Computed values

According to GFN1-xTB (tight binding), ordered W0.5Mo0.5S2 in P-6m2 (-2% axial strain in the [11-20] direction) (remark: doubtful: it relaxed to a cell whose proportions differ from the given one's by over 8%) has a CBM effective mass of 0.91 mₑ. According to PBE, CoSi2 in Cmce has a V/N of 12.5 Å³ per atom. When CoSi2 (Fm-3m) is measured, the volume is 12.87 Å³/atom (diffraction). According to PBEsol, SiO2 in C2/c (-1.5% uniaxial strain along [010]) has a maximum first-shell O–neighbour separation r_max of 1.623 Å and a strain averaged over the two transverse directions of -0.470 %. According to LDA, ordered MoSe0.25Te1.75 in P3m1 has a heat of formation of -0.27 eV/atom. According to PET-MAD-S 1.6+D3(BJ) (machine-learned potential), GaInAsSb in Pmm2 has a V/N of 28.1 Å³ per atom. According to LDA, Zn2CdMgO4 in P4mm has a D(E) averaged from about 0.2 eV below to about 0.2 eV above EF of 0.064 states/eV per atom. At the LDA level, ordered HgS0.5Se0.5 in Amm2 (at the lattice parameters of Pb2SSe) (remark: doubtful) shows a D(E) averaged from about 0.2 eV below to about 0.2 eV above EF of 0.267 states/eV per atom. At the PBEsol level, Cu3NbLi4O8 in C2/m (biaxial ε∥ = +3%, (001) plane) shows an a-axis length of 11.07 Å, a unit cell dimension b of 5.859 Å, a lattice constant c of 5.687 Å, a density ρ of 4.639 g/cc, a nearest-neighbor distance averaged over all atoms of 1.999 Å and a shortest O–neighbor distance in the first coordination shell of 1.932 Å. At the AM05 level, MoCrN2 in R-3m (at the lattice parameters of TiMoN2) shows a D(E) averaged from about 0.2 eV below to about 0.2 eV above EF of 0.649 states/eV per atom, an average Fermi velocity of 3.587 10⁵ m/s, a spin polarization near the Fermi level of 38.34 % and a max. atomic spin moment ms of 2.616 Bohr magnetons. According to PBEsol, PtAu in R-3m has a V/N of 15.9 Å³ per atom. According to PBE, ordered Mg0.5Zn0.5O in Pmn21 (biaxial ε∥ = +0.8%, (001) plane) (remark: without LO-TO splitting) has a highest optical phonon frequency at Γ of 525 cm⁻¹. At the PBE level, Ge3C2 in Cm (biaxial ε∥ = +0.75%, (001) plane) shows a D(E) averaged from about 0.2 eV below to about 0.2 eV above EF of 0.231 states/eV per atom, a strain energy per atom of 0.528 meV atom⁻¹ and a direction-averaged in-plane stress σip (positive for tension) of 1.090 GPa. At the PBE level, WHfO4 in P21 (remark: doubtful: it includes the strain energy of another functional's geometry) shows a heat of formation of -2.56 eV/atom. At the PBEsol level, a two-dimensional (2D) nanosheet of CuAuO4F2 shows an electron affinity (EA) of 5.50 eV. According to r2SCAN, Pt in Fm-3m has a V/N of 15.3 Å³ per atom. In experiments on Pt (Fm-3m), the volume is 15.09 Å³/atom (diffraction). At the PBE+D3(BJ) level, SiS2 in P21/c (+1% biaxial strain in the (100) plane) (remark: without LO-TO splitting) shows a highest optical phonon frequency at Γ of 589 cm⁻¹. When unstrained SiS2 (bulk chain structure of edge-sharing tetrahedra, Ibam) is measured, the highest zone-centre phonon is 630 cm⁻¹ (Raman).